We ran r²SCAN on AlTh2Si2 [Immm] and found that its bulk modulus is 99 GPa.
When InZnAsS [R3m] is calculated with r²SCAN+rVV10, the bulk modulus is 64 GPa.
When CrNbGe [P-62m] is calculated with GGA-PBEsol, the bulk modulus is 215 GPa.
When Ca4Li2Si4O13 [P-1] is calculated with r²SCAN, the bulk modulus is 61 GPa.
We ran r²SCAN on Sn2Co2Th [P4/nmm] and found that its bulk modulus is 104 GPa.
When chalcopyrite CuGaTe2 [I-42d] (no spin) is calculated with r²SCAN+rVV10, the bulk modulus is 58 GPa. In the lab, CuGaTe2 (I-42d) shows a bulk modulus of 51.5 GPa (from speeds of sound).
When 4H-MnBaO3 is calculated with r²SCAN+U, the bulk modulus is 132 GPa.
When YFe4Ge2 [Pnnm] is calculated with r²SCAN, the bulk modulus is 118 GPa.
We ran r²SCAN on Hf4CO [P21/c] and found that its bulk modulus is 181 GPa.
We ran r²SCAN on CoFe2Mn [Fm-3m] and found that its bulk modulus is 147 GPa.
When PtRu3 [P-6m2] is calculated with r²SCAN, the bulk modulus is 315 GPa.
When Ba5P4 [Cmce] is calculated with r²SCAN, the bulk modulus is 37 GPa.
We ran r²SCAN on C14 Fe2Ti and found that its bulk modulus is 146 GPa. In experiments on Fe2Ti (P63/mmc), the bulk modulus is 193 GPa (powder, energy-dispersive XRD in diamond anvil cell).
We ran r²SCAN on ScGa7N8 [Cm] and found that its bulk modulus is 187 GPa.
When Mg2SiSe4 [Pnma] is calculated with r²SCAN, the bulk modulus is 49 GPa.
When Ni3La4Ge [Amm2] is calculated with r²SCAN, the bulk modulus is 48 GPa.
We ran r²SCAN on Ba2SrB2O6 [C2/m] and found that its bulk modulus is 81 GPa.
We ran r²SCAN on monoclinic AlGaO3 and found that its bulk modulus is 193 GPa.
When rock-salt YP [Fm-3m] is calculated with r²SCAN+rVV10, the bulk modulus is 92 GPa.
When Nb2ZrC2 [C2/c] is calculated with r²SCAN, the bulk modulus is 209 GPa.
We ran r²SCAN on orthorhombic SiS2 and found that its bulk modulus is 11 GPa.
When AlBe4Ni [F-43m] is calculated with r²SCAN, the bulk modulus is 149 GPa.
When Ni2AgKF6 [P4/mmm] is calculated with r²SCAN+U, the bulk modulus is 95 GPa.
We ran r²SCAN+rVV10 on 2H-PbI2 [P-3m1] and found that its bulk modulus is 14 GPa. In experiments on it, the bulk modulus is 14.71 GPa (CdI2 type, 298 K, isothermal, Hill average from single-crystal constants, Brillouin scattering).